{"compound": "Zr4TaN4", "space_group": "I4/m", "method": "r²SCAN", "average volume per atom [A^3/atom]": 13.0}
{"compound": "ZrTi3O8", "space_group": "#6", "system": "under uniaxial strain of -1.2% in the [010] direction", "method": "r²SCAN", "d_max from Ti to its first coordination shell [Å]": 2.076, "avg. transverse strain εT [%]": 0.208}
{"compound": "La2Ga2ZnCd", "space_group": "#164", "method": "MACE-MPA-0 (machine-learned potential)", "elastic stiffness constant C44 [GPa]": 41.07, "Hill-averaged Poisson ratio": 0.220, "isotropic aggregate VP [km s⁻¹]": 3.738, "vt (polycrystal) [km s⁻¹]": 2.240, "θD^el [K]": 255.1}
{"compound": "Y3Ru2In", "space_group": "P4/mmm", "system": "-1% uniaxial strain along [100]", "method": "HSEsol", "calculated E_gap [eV]": 0.00}
{"compound": "Li4Ge2S5O", "space_group": "#8", "method": "MN15-L", "calculated E_gap [eV]": 1.23}
{"compound": "Ti4RuFe3", "space_group": "I4/mmm", "system": "at 6 GPa", "method": "v2-sregTM", "remark": "doubtful: the average over energy may be far from the value at the Fermi level itself, and can even change the other way", "DOS near EF (about ±0.4 eV) [states/eV per atom]": 0.338}
{"compound": "Fr9Bi2Sb", "space_group": "#71", "system": "-2.25% (010) biaxial strain, out-of-plane dimension fixed", "method": "r²SCAN", "strain energy Es [meV per atom]": 3.957, "half-trace of the in-plane stress tensor (compression negative) [GPa]": -0.552}
{"compound": "titanium oxyfluoride", "space_group": "#65", "system": "constrained to the NbOF2 lattice", "method": "MACE-MPA-0 (machine-learned potential)", "arithmetic mean of the Voigt and Reuss shear moduli [GPa]": 47.86, "polycrystalline Young's modulus (Hill) [GPa]": 112.5, "Hill-averaged Poisson ratio": 0.175, "isotropic aggregate VP [km s⁻¹]": 7.044, "vt (polycrystal) [km s⁻¹]": 4.422, "θD^el [K]": 560.8}
{"compound": "PtPdIr6Si4", "space_group": "#6", "method": "PET-OMat-S (machine-learned potential)", "formation enthalpy [eV atom⁻¹]": -0.50}
{"compound": "tetragonal lead tungstate", "method": "HSE", "average volume per atom [A^3/atom]": 15.3, "experiment": "volume = 14.91 Å³/atom (1 K, diffraction)"}
{"compound": "Ca2MgNi4Al3", "space_group": "P-4m2", "method": "r²SCAN", "formation enthalpy [eV atom⁻¹]": -0.33}
{"compound": "HfZrTi2O8", "space_group": "#8", "method": "HSE", "calculated E_gap [eV]": 4.28}